SnTeS4 (space group P-1), -1% biaxial strain in the (100) plane by r2SCAN+D3(BJ) -> lattice constant a 8.246 Å, lattice constant b 8.181 Å, lattice constant c 9.678 Å, density 4.387 g/cm³, mean distance to the nearest neighbour 2.549 Å, shortest distance from Te to its first shell of neighbours 2.531 Å
CuSnZr6 (space group Pm-3, No. 200) by DFT-r2SCAN -> lattice constant a 5.537 Å, density 7.136 g/cm³, mean distance to the nearest neighbour 2.800 Å, shortest distance from Sn to its first shell of neighbours 3.111 Å, longest distance from Sn to its first shell of neighbours 3.111 Å
LiZrPtGa (space group F-43m) by DFT-HSE06 -> lattice constant a 6.299 Å, density 9.646 g/cm³, mean distance to the nearest neighbour 2.728 Å
AlB2N2As (space group P3m1) by DFT-r2SCAN -> lattice constant a 3.057 Å, lattice constant c 7.461 Å, density 4.168 g/cm³, mean distance to the nearest neighbour 1.773 Å
nickel titanate (space group R32, No. 155), -3% biaxial strain in the (0001) plane by DFT-r2SCAN (remark: not the ground state) -> lattice constant a 4.853 Å, lattice constant c 28.42 Å, density 5.314 g/cm³, mean distance to the nearest neighbour 1.935 Å, shortest distance from O to its first shell of neighbours 1.917 Å, longest distance from O to its first shell of neighbours 2.106 Å; vs measured: unstrained NiTiO3 (R-3): density 5.097 g/cm³
BaCa5O6 (space group C2/m, No. 12), -1.5% biaxial strain in the (001) plane by DFT-HSE06 -> lattice constant a 5.972 Å, lattice constant b 10.35 Å, lattice constant c 6.080 Å, density 4.055 g/cm³, mean distance to the nearest neighbour 2.352 Å, shortest distance from Ca to its first shell of neighbours 2.308 Å
uranium digermanide (space group Cmmm, No. 65), +3% biaxial strain in the (100) plane by DFT-PBEsol -> lattice constant a 3.945 Å, lattice constant b 14.03 Å, lattice constant c 4.302 Å, density 10.69 g/cm³, mean distance to the nearest neighbour 2.823 Å, shortest distance from U to its first shell of neighbours 2.865 Å; vs measured: UGe2 (Cmmm): a = 4.018, b = 15.083, c = 4.098 Å (single crystal, X-ray diffraction, on the paper's own axes)
Ti3Mo2Al (space group P4/mmm), at 4 GPa by DFT-r2SCAN -> lattice constant a 3.205 Å, lattice constant c 9.113 Å, density 6.429 g/cm³, mean distance to the nearest neighbour 2.688 Å, shortest distance from Al to its first shell of neighbours 2.783 Å, longest distance from Al to its first shell of neighbours 3.205 Å